Simulation summary

| crystal | space group | case | lab value | method | remark | result |
|---|---|---|---|---|---|---|
| NiCoMo<sub>2</sub> | Pmmm | - | - | DFT (PBE) | doubtful: it includes the strain energy of another functional's geometry | formation energy per atom 0.01 eV atom⁻¹ |
| Hf2Al | I4/mcm | - | - | DFT (PBEsol) | - | electron-phonon resistivity at 300 K 51.9 μΩ cm |
| Cu<sub>2</sub>RhPt | I-4m2 | - | - | revPBE | - | DOS within ~0.2 eV of E<sub>F</sub> 1.208 states/eV per atom; average Fermi velocity 2.010 10⁵ m/s; spin polarization near the Fermi level -10.22 %; largest local spin magnetic moment μ<sub>spin</sub> 0.320 Bohr magnetons |
| ScAlP2 | P-4m2 | - | - | PET-MAD-S 1.6 (machine-learned potential) | - | cell volume per atom 23.3 A^3/atom |
| SrIr2 | Fd-3m | - | - | DFT (PBEsol) | - | DOS within ~0.2 eV of E<sub>F</sub> 1.018 states/eV per atom; direction-averaged Drude plasma frequency 3.371 eV; (ρλ)_avg over directions 13.30 10⁻¹⁶ Ω m² |
| delafossite CuInO<sub>2</sub> | - | - | - | PET-OMAD-S (machine-learned potential) | - | second-order elastic constant C<sub>44</sub> 13.16 GPa; isotropic Poisson ratio (VRH) 0.385; polycrystalline longitudinal elastic wave velocity v<sub>l</sub> 5.246 km/s; polycrystalline transverse sound velocity 2.268 km/s; Debye temperature from elastic wave velocities 319.2 K |
| hcp Mg | P63/mmc | at 6 GPa | - | RPBE | - | DOS within ~0.2 eV of E<sub>F</sub> 0.367 states/eV per atom; average Fermi velocity 9.774 10⁵ m/s; direction-averaged Drude plasma frequency 7.472 eV; bare in-plane plasma frequency ω<sub>p</sub>,ab 7.264 eV; unscreened plasma frequency along c 7.870 eV; (ρλ)_avg over directions 10.00 10⁻¹⁶ Ω m² |
| Al<sub>2</sub>NP | R3m | -1.6% biaxial strain in the (0001) plane | - | DFT-LDA | - | energy relative to the unstrained structure 5.637 meV per atom; average in-plane stress (σ<sub>xx</sub> + σ<sub>yy</sub>)/2 (tensile > 0) -3.974 GPa |
| löllingite (iron diarsenide) | - | at 20 GPa | FeAs2 (Pnnm) at ambient pressure: band gap 0.22 eV | DFT (PBEsol) | - | theoretical band gap E<sub>g</sub> 0.23 eV |
| 3R-CuScO<sub>2</sub> | - | +1% biaxial strain in the (10-10) plane | unstrained CuScO2 (3-layer polytype, R-3m): a = 3.22, c = 17.1 Å (powder) | DFT (PBEsol) | - | lattice parameter a 3.195 Å; lattice parameter c 17.15 Å; calculated density 4.573 g/cc; average nearest-neighbor distance 1.901 Å; d<sub>min</sub>(Cu–first shell) 1.831 Å; longest Cu–neighbour distance in the first coordination sphere 1.831 Å |
| reidite (zirconium silicate) | - | - | ZrSiO4 (zircon, I41/amd): bulk modulus 227.98 GPa (single crystal, 298 K, adiabatic, Hill average from single-crystal elastic constants, ultrasonic pulse) | DFT (PBEsol) | - | bulk modulus B<sub>0</sub> 244 GPa |
| B33 TiNi | Cmcm | - | TiNi (phase not stated): density 6.45 g/cm³ (55-Nitinol, near-equiatomic) | DFT (PBEsol) | - | calculated density 6.661 g/cc; average nearest-neighbor distance 2.511 Å; lattice parameter a 2.880 Å; b 9.294 Å; lattice parameter c 3.970 Å; average Ti-site bond length (7 nearest neighbors) 2.528 Å |
| Ni<sub>2</sub>ZrSi<sub>2</sub> | I4/mmm | - | - | DFT (PBEsol) | - | bulk modulus B<sub>0</sub> 185 GPa |
| rock salt scandium phosphide | - | - | volume 18.74 Å³/atom (diffraction) | PET-OMAD-S (machine-learned potential) | - | cell volume per atom 18.0 A^3/atom |
| WHfC | P3m1 | - | - | DFT (PBEsol) | - | (ρλ)_avg over directions 50.29 10⁻¹⁶ Ω m²; resistivity–mean free path product in the basal plane 52.70 10⁻¹⁶ Ω m²; out-of-plane (c-axis) ρλ product 46.08 10⁻¹⁶ Ω m²; isotropic Poisson ratio (VRH) 0.299; polycrystalline longitudinal elastic wave velocity v<sub>l</sub> 5.167 km/s; polycrystalline transverse sound velocity 2.765 km/s |
| zinc-blende ZnSe | F-43m | - | volume 22.76 Å³/atom (diffraction) | rSCAN | - | cell volume per atom 22.7 A^3/atom |
| Hg<sub>2</sub>CdLa<sub>3</sub> | P-3m1 | - | - | PET-MAD-S 1.6 (machine-learned potential) | - | Hill-averaged shear modulus G<sub>H</sub> 9.96 GPa; aggregate Young's modulus Y (VRH) 28.03 GPa; ω<sub>max</sub>(Γ) of the simulation cell 100.2 cm⁻¹; ΔE<sub>mix</sub> vs. Pm-3m LaCd and Pm-3m LaHg -7.284 meV per atom; isotropic Poisson ratio (VRH) 0.407; polycrystalline longitudinal elastic wave velocity v<sub>l</sub> 2.717 km/s |
| zinc-blende BP | F-43m | -4.5% biaxial strain in the (111) plane, other dimensions held | - | WC | - | harmonic mean of the directional hole effective masses 0.285 m0 |
| Ga<sub>3</sub>Li | Pm-3m | - | - | PET-OMAD-S (machine-learned potential) | - | cell volume per atom 15.9 A^3/atom |
| NiAs-type SnCu | P6<sub>3</sub>/mmc | - | - | DFT (PBEsol) | - | DOS within ~0.2 eV of E<sub>F</sub> 0.309 states/eV per atom; average Fermi velocity 11.82 10⁵ m/s; direction-averaged Drude plasma frequency 8.251 eV; bare in-plane plasma frequency ω<sub>p</sub>,ab 8.571 eV; unscreened plasma frequency along c 7.572 eV; (ρλ)_avg over directions 8.853 10⁻¹⁶ Ω m² |
| Ga<sub>3</sub>Pt<sub>2</sub> | P-3m1 | - | volume 15.95 Å³/atom (diffraction) | SCAN | - | cell volume per atom 15.9 A^3/atom |
| YNaSe<sub>2</sub> | R-3m | - | - | DFT (PBEsol) | - | bulk modulus B<sub>0</sub> 42 GPa |
| TiVC2 | P4/mmm | on the lattice of TiNbC2 | - | DFT-LDA | - | DOS within ~0.2 eV of E<sub>F</sub> 0.482 states/eV per atom; average Fermi velocity 3.935 10⁵ m/s |
| IrRu<sub>5</sub> | R32 | - | - | DFT (PBEsol) | - | DOS within ~0.2 eV of E<sub>F</sub> 0.817 states/eV per atom; Hill-averaged shear modulus G<sub>H</sub> 213.6 GPa; aggregate Young's modulus Y (VRH) 534.2 GPa; second-order elastic constant C<sub>11</sub> 639.3 GPa; second-order elastic constant C<sub>12</sub> 211.2 GPa; second-order elastic constant C<sub>13</sub> 197.9 GPa |
| hexagonal WC | P-6m2 | +2.25% biaxial strain in the (10-10) plane | - | DFT (PBEsol) | - | DOS within ~0.2 eV of E<sub>F</sub> 0.135 states/eV per atom; direction-averaged Drude plasma frequency 3.099 eV; (ρλ)_avg over directions 29.24 10⁻¹⁶ Ω m²; energy relative to the unstrained structure 28.20 meV per atom; average in-plane stress (σ<sub>xx</sub> + σ<sub>yy</sub>)/2 (tensile > 0) 19.10 GPa |
| wurtzite AlN | P63mc | - | bulk modulus 210 GPa (wurtzite, 300 K) | DFT (PBEsol) | - | bulk modulus B<sub>0</sub> 202 GPa |
| ZB indium arsenide | - | at 3 GPa | InAs (cubic, F-43m) at ambient pressure: a = 6.058 Å, density 5.667 g/cm³ (300 K) | DFT (PBEsol) | - | lattice parameter a 5.992 Å; calculated density 5.858 g/cc; average nearest-neighbor distance 2.595 Å; d<sub>min</sub>(As–first shell) 2.595 Å; longest As–neighbour distance in the first coordination sphere 2.595 Å; relative change in volume ΔV/V<sub>0</sub> -4.662 % |
| B2 RuTi | - | +1% biaxial strain in the (001) plane, other dimensions held | - | DFT (PBEsol) | - | average nearest-neighbor distance 2.656 Å; d<sub>min</sub>(Ti–first shell) 2.656 Å; longest Ti–neighbour distance in the first coordination sphere 2.656 Å |
| InNaSe<sub>2</sub> | R-3m | at 4 GPa | InNaSe2 (R-3m) at ambient pressure: volume 23.79 Å³/atom (diffraction) | PET-OMAD-S (machine-learned potential) | - | cell volume per atom 21.9 A^3/atom |
| anatase-type zirconia | I4<sub>1</sub>/amd | - | ZrO2 (P21/c): bulk modulus 187 GPa (single crystal, average of single-crystal elastic constants from Brillouin scattering) | DFT (PBEsol) | - | bulk modulus B<sub>0</sub> 184 GPa |
| zinc blende aluminum phosphide | - | -1% biaxial strain in the (001) plane | unstrained AlP (F-43m): smallest direct gap 3.62 eV (experimental value from Madelung's handbook) | GW (G0W0@PBE) | - | theoretical direct gap E<sub>g</sub>,dir 4.187 eV |
| sodium iodide | Fm-3m | at 2 GPa | NaI (Fm-3m) at ambient pressure: band gap 5.9 eV (at an uncertain temperature) | HSE06@PBE | - | theoretical band gap E<sub>g</sub> 4.97 eV |